Computed values

At the PET-MAD-S 1.6 (machine-learned potential) level, BiLa₂Sb₃ (No. 39) shows an energy of formation of -1.0 eV/atom. According to r2SCAN meta-GGA, Mo₂WTaSi₈ (No. 47) has a volume of 14 Å³/atom. At the GFN1-xTB (tight binding) level, hcp Ru (No. 194) shows a shear modulus (Hill average) of 145.7 GPa, a Young's modulus (Hill average) of 356.6 GPa, an elastic constant C11 of 411.9 GPa, an elastic constant C12 of 114.0 GPa, an elastic constant C13 of 106.0 GPa and an elastic constant C33 of 464.9 GPa. Measurements on it find a shear modulus of 176 GPa, a Young's modulus of 414 GPa (static), a C11 of 576.3 GPa, a C12 of 187.2 GPa, a C13 of 168 GPa (hexagonal, single crystal, 298 K) and a C33 of 624.2 GPa (hcp). At the MACE-MPA-0 (machine-learned potential) level, Ta₂O₅ (No. 139) shows an energy of formation of -2.9 eV/atom. As measured, Ta2O5 (β) has a formation enthalpy of -489 kcal/mol (powder, 298.15 K, combustion bomb calorimetry). According to r2SCAN meta-GGA, SnZrSe₄ (No. 65) has an energy of formation of -0.8 eV/atom. According to r2SCAN meta-GGA, CsCl-type CsBr (at 6 GPa) (remark: without LO-TO splitting) has a top optical phonon of 117 cm-1. When CsBr (Pm-3m) at ambient pressure is measured, the highest zone-centre phonon is 76.39 cm⁻¹ (measured phonon dispersion). According to vdW-DF-cx, BaCaSn2O6 (P4/mmm) has a mean electron mass of 0.17 m_e. At the GFN1-xTB (tight binding) level, HfTi3O8 (Pmmm) shows a hole mass (harmonic mean over directions) of 0.808 m_e. At the GFN1-xTB (tight binding) level, SiGe (P3m1) (+1.6% biaxial strain in the (0001) plane) shows a volume of 24 Å³/atom. At the PBE+D3(BJ) level, AlTaSe4 (P-6m2) shows a volume of 21 Å³/atom. According to mBJ, ordered InAl₀.₅Ga₀.₅O₃ (No. 8) (+1.5% biaxial strain in the (001) plane) has a theoretical smallest direct gap of 4.045 eV. According to PET-OMAD-S (machine-learned potential), W₃Nb (No. 166) has an energy of formation of 0.5 eV/atom. At the PET-MAD-S 1.6+D3(BJ) (machine-learned potential) level, LiK₅S₃ (No. 189) (remark: without LO-TO splitting) shows a top optical phonon of 428 cm-1. At the r2SCAN meta-GGA level, a sheet of MgBr2 shows an electron affinity of 2.0 eV. According to r2SCAN meta-GGA, CuMgPBr (No. 25) has a density of states within about 0.2 eV of the Fermi level of 0.272 states/eV per atom and a mean Fermi velocity of 4.313 10⁵ m/s. At the DFT (PBEsol) level, Bi₂CuAgNi₄ (No. 6) shows a theoretical band gap of 0.0 eV. At the TPSS level, SnZrSr₂O₆ (No. 123) (remark: doubtful: it includes the strain energy of another functional's geometry) shows an energy relative to the Amm2 structure of -0.05 meV/atom. At the optB88-vdW level, ordered W₀.₅Mo₀.₅Te₂ (No. 187) (+1.5% biaxial strain in the (0001) plane) (remark: without LO-TO splitting) shows a top optical phonon of 268 cm-1. At the DFT (PBE) level, ordered Hg₀.₂₅Cd₀.₇₅S₀.₇₅Se₀.₂₅ (No. 156) (on the lattice of HgZn3S3Se) shows a mean distance to the nearest neighbour of 2.428 Å and a mean distance from the Cd site to its 4 nearest neighbours of 2.429 Å. At the DFT-LDA level, rock salt AlAs (remark: doubtful: it includes the strain energy of another functional's geometry) shows an energy relative to the Pa-3 structure of 84.50 meV/atom. At the TPSS level, CdInAlO4 (R3m) (+2% uniaxial strain along [0001]) shows a theoretical band gap of 0.9 eV. At the HSE06 hybrid DFT level, tetragonal ZrOS (P4/nmm) (-1% biaxial strain in the (001) plane) shows a theoretical band gap of 1.6 eV. At the DFT (PBE) level, tetragonal Fe₂BaAs₂ shows a volume of 20 Å³/atom. As measured, it has a volume of 20.43 Å³/atom (293 K, diffraction). At the HSE06@PBE level, CdSnO₂ (No. 99) shows a theoretical band gap of 1.1 eV.